Compound & Symmetry & Case & experiment & Method & Remark & CBM effective mass [m_e] \\
\hline
Hf₂TeSeS₂ & - & free-standing 2D crystal & - & PBEsol & - & 0.34 \\
HfTi$_3$N$_4$Cl$_4$ & Cmm2, No. 35 & - & - & LDA & - & 0.40 \\
In$_2$GaAlP$_4$ & P$\bar{4}$m2, No. 115 & +0.5% biaxial strain parallel to (001) & - & GLLB-SC & - & 0.16 \\
GaSe (gallium selenide) & - & 2D sheet & - & r²SCAN+D3(BJ) & - & 0.17 \\
ScGaAl$_2$O$_6$ & R3, No. 146 & - & - & PBEsol & - & 0.46 \\
Na$_2$CdSnTe$_4$ & I$\bar{4}$2m, No. 121 & - & - & vdW-DF-cx & doubtful: the gap is so narrow that the bands may be inverted & 0.21 \\
ScYO$_3$ & R32, No. 155 & - & - & PBE & - & 2.18 \\
ordered Sn$_{0.25}$Si$_{0.75}$O$_2$ & Cmmm, No. 65 & - & - & PBEsol & - & 0.35 \\
SrPbSn2O6 & Amm2 & -1.5% uniaxial strain along [010] & - & PBE & - & 0.51 \\
Cs$_2$Ag$_2$TiSe$_4$ & P4$_2$/mcm, No. 132 & - & - & LDA & - & 0.87 \\
beta-Si3N4 & P63/m & at 15 GPa & Si3N4 (amorphous): electron mass = 0.5 m_e (film, approximate value) & rSCAN & - & 0.49 \\
LiInO2 & I41/amd & +3% biaxial strain in the (001) plane, other dimensions held & - & PBEsol & - & 0.29 \\
Ba2ZrTiO6 & P4/mmm & +4.5% shear strain between [001] and [110] & - & PBE & - & 0.61 \\
Al4PAs3 & Pc & - & - & PBE+D3 & doubtful & 0.32 \\
YScGaN$_3$ & Imm2, No. 44 & - & - & LDA & - & 0.34 \\
SrTiO$_3$ (strontium titanate) & P6$_3$/mmc, No. 194 & - & SrTiO3 (Pm-3m): electron mass = 1.8 mₑ (roughly, a density-of-states mass, at light doping, below 9 K, from the electronic specific heat, on Nb-doped single crystals) & r²SCAN+D3(BJ) & - & 0.68 \\
InBr$_3$ (indium(III) bromide) & - & 2D sheet & - & rSCAN & - & 0.68 \\
MgZnSi2N4 & Pc & at 20 GPa & - & LDA & - & 0.40 \\
Mg$_6$O$_5$S & P2/m, No. 10 & - & - & PBEsol & - & 0.31 \\
KAuS5 & Ibam & - & - & PBE & doubtful: the differences between the cells may be largely numerical noise or rounding & 0.93 \\
GaBP2 & P-6m2 & - & - & LDA & - & 0.21 \\
orthorhombic gadolinium scandate & - & uniaxially strained by -0.8% along [010] & - & r2SCAN & - & 2.13 \\
RbNaHI & P4mm, No. 99 & - & - & PBE & - & 0.43 \\
BaSrTi$_2$O$_6$ (BST50) & I4mm, No. 107 & -2.4% biaxial strain parallel to (001) & - & PBEsol & - & 0.57 \\